Compound & Space group & System & experimental value & Functional & Result \\
\hline
SnGeSi4O12 & C2 & - & - & WC & electron effective mass m* 0.61 m₀ \\
orthorhombic BiLiI$_4$ & Imma & - & - & DFT (PBE) & mean atomic volume 40.9 Å³ per atom \\
willemite-II Si$_3$N$_4$ & - & point defect V$_{Si}^{0}$, 28-site supercell & - & rSCAN & total spin moment per cell 4 μB; maximum atom-resolved spin moment 0.267 μB \\
MgTe & - & (001) film, about 12 Å thick, with S for the outermost Te & - & DFT (PBE) & ionisation energy 4.69 eV \\
Sb$_2$Te$_3$ & - & two-dimensional structure & - & PW91 & conduction band minimum below the vacuum level 4.16 eV \\
cubic SrF$_2$ & Fm$\bar{3}$m & - & volume 15.54 Å³/atom (diffraction) & PET-MAD-S 1.6 (machine-learned potential) & mean atomic volume 16.2 Å³ per atom \\
Rb2PdTe2 & Immm & (100) surface, 8.0 Å film & - & PET-OMat-S (machine-learned potential) & surface energy σ 0.45 J/m2 \\
monoclinic NbTaC & P2/m & point defect V$_{C}^{0}$ (next to 4 Nb and 2 Ta), supercell size: 24 atoms, reference: pure elements & - & DFT-LDA & E$_f$ 3.07 eV \\
GaAl & Cm & (010) surface, 4.5 Å film & - & DFT (PBEsol) & average nearest-neighbor distance 2.803 Å; distance between the top and bottom atomic planes of the slab 3.074 Å; shortest interatomic distance 2.783 Å \\
rhombohedral TaSiC$_2$ & R3m & (11$\bar{2}$0)-oriented surface, slab thickness = 4.8 Å & - & DFT (r2SCAN) & surface energy σ 2.04 J/m2 \\
TiO$_2$(B) & C2/m & (001)-oriented surface, slab thickness = 18.8 Å & - & DFT (r2SCAN) & average nearest-neighbor distance 1.856 Å; distance between the top and bottom atomic planes of the slab 17.20 Å; shortest interatomic distance 1.768 Å \\
HfTiN2 & P4/mmm & (110) surface, 4.4 Å film & - & DFT (PBEsol) & N(E) within ~0.2 eV of E$_F$ 0.535 states/eV per atom \\
trigonal ordered MoS$_{0.5}$Se$_{1.5}$ & P3m1 & point defect S$_{i}^{0}$, supercell size: 24 atoms, reference: pure elements & - & PBE+D3(BJ) & E$_f$ 2.65 eV \\
rhombohedral Al$_4$C$_3$ & - & point defect P$_{C}$ (5-fold site), biaxial ε$_∥$ = +1.5% on (0001), doping level 1/12 & - & DFT (PBEsol) & a 3.389 Å; cell parameter along the c axis 25.45 Å; mean dopant-site bond length (CN = 5) 2.277 Å; ΔV$_{atom}$/V$_{atom}$ 2.100 % \\
tetragonal ordered Sr$_{0.5}$Ca$_{0.5}$F$_2$ & P4/mmm & point defect Bi$_{Ca}$, sublattice concentration 1/4 & - & DFT (PBE) & substitution energy E$_{sub}$ 7.00 eV \\
orthorhombic ordered W$_{0.5}$Mo$_{0.5}$Te$_2$ & Pmn2$_1$ & - & - & revPBE & N(E) within ~0.4 eV of E$_F$ 0.323 states/eV per atom \\